Calculated properties

ordered FeS0.25Te0.75 (space group I4mm, no. 107), 3 GPa by PBE+D3(BJ) -> total magnetic moment per atom 0.9 μB/atom
AlGa2N3 (space group P3m1) by LDA -> bulk elastic modulus 206 GPa
CaLaSn6 (space group P4/mmm, no. 123), -2% equibiaxial strain in (110) by GGA-PBEsol -> volume per atom 25 Å3/atom
TiS (space group P63/mmc, no. 194), [0001] axis strained uniaxially by +0.8% by GGA-PBEsol -> calculated band gap E_g 0.0 eV
SnAl2 (space group Pnnm, no. 58) by GGA-PBE -> ΔE_f 0.3 eV/atom
PtSn4 (space group Ccce) by GGA-PBE -> DOS within ~0.2 eV of E_F 0.343 states/eV per atom
ordered W0.5Mo0.5S2 (space group P-6m2, no. 187), +4.5% equibiaxial strain in (0001) by PET-OMAD-S+D3(BJ) (machine-learned potential) -> energy relative to the unstrained structure 59.08 meV atom⁻¹, ⟨σ_∥⟩ (tension positive) 11.95 GPa
InGe2SbS5, 2D form, under an in-plane biaxial strain of +2.4% by r²SCAN (remark: doubtful) -> EA 4.9 eV
TiSSe, 2D form by RPBE -> DOS within ~0.2 eV of E_F 0.197 states/eV per atom
Ga3PAs2 (space group I-4m2, no. 119) by GGA-PBE -> ΔE_f -0.4 eV/atom
HInO2 (space group Pmn21, no. 31) by GGA-PBE -> Hill shear modulus 59.69 GPa, polycrystalline Young's modulus (Hill) 152.4 GPa, Voigt-Reuss-Hill Poisson ratio ν_VRH 0.277, speed of sound (longitudinal, polycrystalline) 5.729 km/s, shear sound speed (polycrystalline) 3.184 km/s
ScSbSeTe2 (space group R3m), -1% biaxial strain in the (0001) plane by vdW-DF-cx (remark: doubtful) -> DOS within ~0.2 eV of E_F 0.026 states/eV per atom
27R-SiC (space group R3m, no. 160), [1-100] axis strained uniaxially by +2.4% by GGA-PBEsol -> volume per atom 11 Å3/atom; vs expt.: unstrained SiC (27-layer polytype, R3m): volume = 10.34 Å³/atom (diffraction)
TlGaSeTe (space group P4/mbm, no. 127) by AM05 -> conduction-band effective mass 0.41 m₀
bcc Fe (space group Im-3m) by GGA-PBE -> lattice parameter a 2.829 angstrom, D_calc 8.187 g/cm³, average nearest-neighbor distance 2.450 angstrom; vs expt.: a = 2.87 Å (298 K), density = 7870 kg/m³, or 7.87 g/cm³ (at STP)
AuHO2, 2D form by r2SCAN+D3(BJ) (remark: doubtful) -> ionisation energy 6.6 eV
ordered GaP0.8As0.2 (space group Imm2, no. 44) by GGA-PBE -> conduction-band effective mass 0.08 m₀
LaAgW2O8 (space group C2/m, no. 12), -3% biaxial strain in (001), no Poisson relaxation by PET-OMAD-S (machine-learned potential) -> energy relative to the unstrained structure 14.38 meV atom⁻¹, ⟨σ_∥⟩ (tension positive) -5.675 GPa
FeNiB2 (space group Imma, no. 74), +4.5% biaxial strain in (001), no Poisson relaxation by GGA-PBE -> DOS within ~0.2 eV of E_F 0.449 states/eV per atom, spin polarization ratio near the Fermi energy -51.38 %, largest single-site spin moment (m_max) 1.017 Bohr magnetons
Fe3NiB4 (space group Pmn21, no. 31), +1.5% equibiaxial strain in (100) by GGA-PBEsol -> longest B bond length in the first coordination shell 1.790 angstrom, strain along the (100) plane normal -1.459 %
CdGeO2Br2 (space group Pmm2, no. 25) by PBE+D3 (remark: doubtful) -> DOS within ~0.2 eV of E_F 0.043 states/eV per atom
Fe2Pd (space group I4/mmm), on the lattice of Fe2Ni by WC -> calculated band gap E_g 0.0 eV
WC-type TaAs by optB88-vdW -> elastic Debye temperature θ_D 371.8 K
PtSi (space group P4/nmm, no. 129) by optB88-vdW -> shear sound speed (polycrystalline) 2.362 km/s, elastic Debye temperature θ_D 317.4 K
Pb3S2Se (space group I4/mmm, no. 139) by SevenNet-l3i5 (machine-learned potential) -> Hill shear modulus 18.62 GPa, polycrystalline Young's modulus (Hill) 49.66 GPa, C11 79.79 GPa, C12 50.36 GPa, C13 19.48 GPa, C33 109.5 GPa
Sr2PbSnO6 (space group C2/m, no. 12), +4.5% equibiaxial strain in (001) by GGA-PBE -> volume per atom 15 Å3/atom
quartz (SiO2) (space group P3221, no. 154), -0.8% equibiaxial strain in (0001) by non-SCC DFTB (tight binding) -> volume per atom 12 Å3/atom; vs expt.: unstrained SiO2 (P3121): volume = 12.58 Å³/atom (diffraction)
Fe2MnNi (space group R-3m, no. 166) by SevenNet-0 (machine-learned potential) -> lowest optical phonon frequency at Γ (imaginary shown as negative) 72.20 cm⁻¹
WReO6 (space group P4/mmm, no. 123), [001] axis strained uniaxially by +3% by GGA-PBEsol -> lattice parameter a 5.346 angstrom, c-axis lattice parameter 3.899 angstrom, D_calc 6.945 g/cm³, average nearest-neighbor distance 1.897 angstrom, longest O bond length in the first coordination shell 1.949 angstrom, average lateral strain -0.201 %
ThRu2Pb2 (space group I4/mmm, no. 139) by AM05 -> volume per atom 22 Å3/atom
AlB5N3Sb3 (space group C2, no. 5) by PBE+D3(BJ) -> calculated minimum direct energy gap 0.841 eV
Cu3Co (space group Imm2) by revTPSS -> DOS within ~0.2 eV of E_F 0.836 states/eV per atom, ⟨v_F⟩ 2.931 10⁵ m/s, spin polarization ratio near the Fermi energy -53.25 %, largest single-site spin moment (m_max) 1.388 Bohr magnetons